Simulation summary

formula	space group	case	functional	remark	result	lab value
monoclinic intermetallic Ni3Cu3Sn2	Pm	-	DFT (PBE)	-	lattice constant a 5.363 Å; lattice constant b 4.318 Å; lattice constant c 5.410 Å; density 9.146 g/cm³; mean distance to the nearest neighbour 2.579 Å; β of the conventional cell 118.9 °	-
rhombohedral ordered Hf0.4Zr0.6O2	R-3m	P = 5 GPa	DFT (PBE)	-	lattice constant a 3.582 Å; lattice constant c 43.88 Å; density 8.077 g/cm³; mean distance to the nearest neighbour 2.186 Å; shortest distance from Zr to its first shell of neighbours 2.197 Å; longest distance from Zr to its first shell of neighbours 2.209 Å	-
orthorhombic tantalum vanadium niobium silicide (TaV2NbSi4)	Pmmm	P = 4 GPa	DFT (PBEsol)	-	lattice constant a 3.359 Å; lattice constant b 4.356 Å; lattice constant c 7.535 Å; density 7.352 g/cm³; mean distance to the nearest neighbour 2.523 Å	-
orthorhombic ZnSiN2	Pna21	-	DFT (PBE)	-	lattice constant a 5.283 Å; lattice constant b 6.310 Å; lattice constant c 5.072 Å; density 4.772 g/cm³; mean distance to the nearest neighbour 1.828 Å; shortest distance from Si to its first shell of neighbours 1.748 Å	a = 5.246, b = 6.28, c = 5.022 Å (powder XRD, on the paper's own axes)
orthorhombic Hf2VCN2	Immm	biaxially strained by +2.4% in the (001) plane	DFT (PBE)	doubtful	lattice constant a 3.268 Å; lattice constant b 4.496 Å; lattice constant c 9.353 Å; density 10.82 g/cm³; mean distance to the nearest neighbour 2.248 Å; shortest distance from N to its first shell of neighbours 2.248 Å	-
rhombohedral manganese tin nitride (Mn3SnN)	R-3m	biaxially strained by +2.4% in the (0001) plane	DFT (PBE)	-	lattice constant a 5.689 Å; lattice constant c 6.984 Å; density 7.571 g/cm³; mean distance to the nearest neighbour 2.179 Å; shortest distance from N to its first shell of neighbours 2.013 Å; longest distance from N to its first shell of neighbours 2.013 Å	-
beta-Ga2O3	-	uniaxial strain ε = +4.5% along [100]	DFT (PBEsol)	-	lattice constant a 12.83 Å; lattice constant b 3.012 Å; lattice constant c 5.735 Å; density 5.781 g/cm³; mean distance to the nearest neighbour 1.870 Å; shortest distance from Ga to its first shell of neighbours 1.842 Å	Ga2O3 (beta (monoclinic), C2/m): a = 12.2 Å (300 K, on the paper's own axes); unstrained Ga2O3 (beta, C2/m): density = 5.88 g/cm³
WMoS4	-	sheet	DFT (PBEsol)	-	lattice constant a 3.144 Å; lattice constant b 5.446 Å; mean distance to the nearest neighbour 2.394 Å; height between the outermost atoms 3.126 Å; shortest distance from Mo to its first shell of neighbours 2.393 Å; longest distance from Mo to its first shell of neighbours 2.398 Å	-
GeSiS4	I-4	-	DFT (PBE)	-	lattice constant a 5.717 Å; lattice constant c 8.904 Å; density 2.613 g/cm³; mean distance to the nearest neighbour 2.170 Å; shortest distance from Si to its first shell of neighbours 2.151 Å; longest distance from Si to its first shell of neighbours 2.151 Å	-
Ge2STe	Cm	at 6 GPa	DFT (r2SCAN)	-	lattice constant a 7.022 Å; lattice constant b 3.918 Å; lattice constant c 12.82 Å; density 5.865 g/cm³; mean distance to the nearest neighbour 2.565 Å; shortest distance from S to its first shell of neighbours 2.431 Å	-
orthorhombic ordered Zr0.25Ti0.75O2	C222	biaxially strained by +2.4% in the (010) plane	DFT (PBE)	-	lattice constant a 5.574 Å; lattice constant b 9.705 Å; lattice constant c 5.582 Å; density 3.990 g/cm³; mean distance to the nearest neighbour 1.987 Å; shortest distance from O to its first shell of neighbours 1.957 Å	-
Gd12Co6Sn	Im-3	-	PBE+U	-	lattice constant a 9.831 Å	-
VCrO2F2	C2/c	-	PBE+U	-	lattice constant a 11.99 Å; lattice constant b 5.089 Å; lattice constant c 5.694 Å; β of the conventional cell 90.70 °	-
hexagonal titanium rhenium selenide (TiReSe4)	P-6m2	P = 2 GPa	rev-vdW-DF2	-	lattice constant a 3.393 Å; lattice constant c 12.13 Å; density 7.551 g/cm³; mean distance to the nearest neighbour 2.536 Å; mean distance from the Se site to its 3 nearest neighbours 2.536 Å	-
hexagonal cesium cobalt zinc fluoride (Cs3CoZn2F9)	P63/mmc	-	PBE+U	-	lattice constant a 6.188 Å; lattice constant c 14.91 Å	-
rhombohedral BiFeO3	R3c	-	DFT (PBE)	-	lattice constant a 5.619 Å; lattice constant c 14.01 Å; density 8.135 g/cm³; mean distance to the nearest neighbour 2.026 Å; shortest distance from Fe to its first shell of neighbours 1.955 Å; longest distance from Fe to its first shell of neighbours 2.167 Å	a = 5.58, c = 13.9 Å (rhombohedral R3c perovskite, 298 K, hexagonal axes), density = 8.33 g/cm³ (rhombohedral R3c, powder, X-ray density, XRD Rietveld)
monoclinic intermetallic PdAg2Cu3Sn2	Pm	uniaxial strain ε = -0.8% along [100]	DFT (PBE)	-	lattice constant a 5.021 Å; lattice constant b 4.605 Å; lattice constant c 5.708 Å; density 9.440 g/cm³; mean distance to the nearest neighbour 2.768 Å; shortest distance from Pd to its first shell of neighbours 2.792 Å	-
tetragonal aluminum titanium niobium oxide (AlTiNbO6)	P42nm	uniaxial strain ε = +3% along [110]	DFT (PBEsol)	-	lattice constant a 4.650 Å; lattice constant c 8.759 Å; density 4.626 g/cm³; mean distance to the nearest neighbour 1.928 Å; shortest distance from O to its first shell of neighbours 1.883 Å; longest distance from O to its first shell of neighbours 2.046 Å	-
monoclinic indium gallium aluminum nitride (InGaAl2N4)	Pm	-	DFT (PBEsol)	-	lattice constant a 5.253 Å; lattice constant b 3.219 Å; lattice constant c 5.616 Å; density 5.151 g/cm³; mean distance to the nearest neighbour 1.927 Å; β of the conventional cell 90.15 °	-
triclinic Mg4SnGeSi2N8	P1	uniaxial strain ε = -2% along [001]	DFT (PBEsol)	-	lattice constant a 5.183 Å; lattice constant b 5.516 Å; lattice constant c 6.504 Å; density 4.079 g/cm³; mean distance to the nearest neighbour 1.865 Å; shortest distance from N to its first shell of neighbours 1.735 Å	-
orthorhombic rubidium chromium niobium oxide (RbCr3NbO9)	Pmn21	-	PBE+U	-	lattice constant a 3.933 Å; lattice constant b 6.246 Å; lattice constant c 14.85 Å	-
Mn2Pt2GaBi	R3m	no spin	DFT (PBE)	-	lattice constant a 4.114 Å; lattice constant c 22.99 Å; density 11.51 g/cm³; mean distance to the nearest neighbour 2.512 Å	-
SnPbGe2P2As2	Cm	-	DFT (PBEsol)	-	lattice constant a 7.038 Å; lattice constant b 3.750 Å; lattice constant c 25.94 Å; density 6.654 g/cm³; mean distance to the nearest neighbour 2.555 Å; β of the conventional cell 95.12 °	-
tetragonal intermetallic NaSn5	P-421m	-	DFT (r2SCAN)	-	lattice constant a 6.355 Å; lattice constant c 8.895 Å; density 5.700 g/cm³; mean distance to the nearest neighbour 2.909 Å	a = 6.285, c = 8.794 Å
tetragonal ZrO2	-	uniaxial strain ε = -0.5% along [110]	DFT (PBE)	-	lattice constant a 3.614 Å; lattice constant c 5.287 Å; density 5.925 g/cm³; mean distance to the nearest neighbour 2.075 Å; shortest distance from O to its first shell of neighbours 2.075 Å; longest distance from O to its first shell of neighbours 2.075 Å	unstrained ZrO2 (P42/nmc): a = 3.596, c = 5.177 Å (diffraction); unstrained ZrO2 (tetragonal, P42/nmc): density = 6.1 g/cm³ (theoretical density)
hexagonal Y4Co16B3C	P-6m2	-	DFT (PBE)	-	lattice constant a 5.013 Å; lattice constant c 13.53 Å	-
tetragonal LiH2N	I-4	-	PBE+D3(BJ)	-	lattice constant a 4.853 Å; lattice constant c 10.10 Å; density 1.282 g/cm³; mean distance to the nearest neighbour 1.284 Å; shortest distance from Li to another atom 2.022 Å	a = 5.043, c = 10.226 Å (diffraction), density = 1.18 g/cm³ (tetragonal)
HfTaNb2C4	C2/m	-	DFT (PBEsol)	-	lattice constant a 10.52 Å; lattice constant b 3.168 Å; lattice constant c 5.489 Å; density 10.94 g/cm³; mean distance to the nearest neighbour 2.226 Å; β of the conventional cell 100.0 °	-
monoclinic gallium aluminum phosphide (GaAl5P6)	Cm	-	DFT (PBEsol)	-	lattice constant a 16.84 Å; lattice constant b 3.866 Å; lattice constant c 7.731 Å; density 2.647 g/cm³; mean distance to the nearest neighbour 2.366 Å; β of the conventional cell 103.3 °	-
orthorhombic hafnium tin oxide (HfSn3O8)	Cmmm	biaxially strained by -0.5% in the (001) plane	DFT (PBE)	-	lattice constant a 6.802 Å; lattice constant b 6.822 Å; lattice constant c 6.505 Å; density 7.290 g/cm³; mean distance to the nearest neighbour 2.083 Å; shortest distance from Sn to its first shell of neighbours 2.081 Å	-
orthorhombic Si2CSn	Pmm2	-	DFT (PBE)	-	lattice constant a 3.248 Å; lattice constant b 3.952 Å; lattice constant c 5.522 Å; density 4.379 g/cm³; mean distance to the nearest neighbour 2.114 Å; shortest distance from C to its first shell of neighbours 1.916 Å	-
rhombohedral intermetallic MgGd3Ni14	R3m	-	PBE+U	-	lattice constant a 4.920 Å; lattice constant c 35.86 Å	-